Ga₂O₃, (0001) thin film, ~9 Å thick, outermost Ga replaced by Lu
functional: HSE06@PBE
CBM depth below vacuum: 1.2 eV

rhombohedral As₄Ga₅P (space group R3m), (112̄0)-oriented surface, 7.9 Å thick film
functional: DFT-LDA
CBM depth below vacuum: 4.1 eV

monoclinic MgO₃Si (space group C2/m), (100)-oriented surface, 6.3 Å thick film
functional: HSE06@PBE
CBM depth below vacuum: 2.5 eV

zinc-blende SZn (space group F4̄3m), (110)-oriented surface, 9.5 Å thick film
functional: r2SCAN meta-GGA
CBM depth below vacuum: 3.3 eV
measured: electron affinity 3.8 eV ((110) face, photoemission ionisation energy minus band gap)

HfO2 (space group Pbca), (001) surface, 5.0 Å film
functional: DFT (PBEsol)
CBM depth below vacuum: 4.1 eV
measured: HfO2 (phase not stated): electron affinity 2.7 eV

ClNa, (001) thin film, ~14 Å thick, outermost Na replaced by K
functional: r2SCAN meta-GGA
CBM depth below vacuum: 0.4 eV

LiInO2 (space group I41/amd), (110) surface, 7.7 Å film
functional: r2SCAN meta-GGA
CBM depth below vacuum: 3.6 eV

orthorhombic As₂In₃P (space group Imm2), (010)-oriented surface, 19.2 Å thick film
functional: PW91
CBM depth below vacuum: 4.2 eV

orthorhombic AsGa₃P₂ (space group Imm2), (010)-oriented surface, 11.7 Å thick film
functional: DFT (PBEsol)
CBM depth below vacuum: 4.3 eV

Mg5SSe3Te (space group Imm2), (100) surface, 8.6 Å film
functional: TPSS
CBM depth below vacuum: 3.3 eV

β-Sn3N4 (space group P63/m), (0001) surface, 8.6 Å film
functional: DFT (PBE)
CBM depth below vacuum: 5.8 eV

rhombohedral BrClCs₂ (space group R3̄m), (101̄0)-oriented surface, 4.4 Å thick film
functional: DFT (PBE)
CBM depth below vacuum: 1.8 eV

Nowotny–Juza LiPZn, (110)-oriented surface, 6.1 Å thick film
functional: PBE0@PBE
CBM depth below vacuum: 2.9 eV

wurtzite InP (space group P6₃mc), (101̄0)-oriented surface, 3.6 Å thick film
functional: PBE+D3
CBM depth below vacuum: 3.3 eV
measured: InP (cubic, F-43m): electron affinity 4.38 eV

orthorhombic MoSe₃TeW (space group Pmn2₁), 2D slab, layer count 2
functional: rev-vdW-DF2
remark: doubtful
CBM depth below vacuum: 4.6 eV

rhombohedral LaNaO₂ (space group R3̄m), (112̄0)-oriented surface, 7.2 Å thick film
functional: SCAN
CBM depth below vacuum: 1.0 eV